Calculated properties

formula & space group & case & method & remark & highest phonon wavenumber at q = 0 (without LO–TO splitting) [cm⁻¹] & expt. \\
\hline
Cd6HgSe3Te4 & No. 160 & - & SevenNet-l3i5+D3(BJ) (machine-learned potential) & without LO-TO splitting & 178 & - \\
In6As5N & No. 157 & (10-10) in-plane biaxial strain of -0.5% & DFT (PBEsol) & without LO-TO splitting & 484 & - \\
Ta3Nb3As3Sb2P & C2 & -1.5% biaxial strain in the (001) plane & DFT (PBEsol) & without LO-TO splitting & 362 & - \\
RuNiZnGa & No. 216 & - & PET-OMat-S (machine-learned potential) & without LO-TO splitting & 225 & - \\
SiGe & No. 186 & (10-10) plane strained biaxially by +1%, remaining dimensions unchanged & Tersoff (force field) & without LO-TO splitting & 438 & Si0.5Ge0.5 (diamond-type random alloy, Fd-3m): highest zone-centre phonon 490 cm⁻¹ (film, 300 K, Raman scattering) \\
D022 tantalum trialuminide & - & (100) in-plane biaxial strain of -1.5% & PBEsol+SOC & without LO-TO splitting & 369 & - \\
KCd2InSe4 & I-42m & +3% biaxial strain in the (001) plane, other dimensions held & MACE-MPA-0 (machine-learned potential) & without LO-TO splitting & 180 & - \\
CaBe2N2 & No. 140 & - & DFT (PBEsol) & without LO-TO splitting & 1113 & - \\
Zn4As2IBr & No. 82 & (100) in-plane biaxial strain of +1.6% & DFT (PBEsol) & without LO-TO splitting & 291 & - \\
ScInGa2N4 & No. 82 & same cell size and shape as YInGa2N4 & DFT (r2SCAN) & without LO-TO splitting & 586 & - \\
Lu2NS & No. 160 & - & hybrid DFT (HSE06) & without LO-TO splitting & 429 & - \\
BeSe & P4/nmm & -0.5% uniaxial strain along [100] & GFN1-xTB (tight binding) & without LO-TO splitting & 505 & BeSe (F-43m): highest zone-centre phonon 501 cm⁻¹ (film, Raman scattering) \\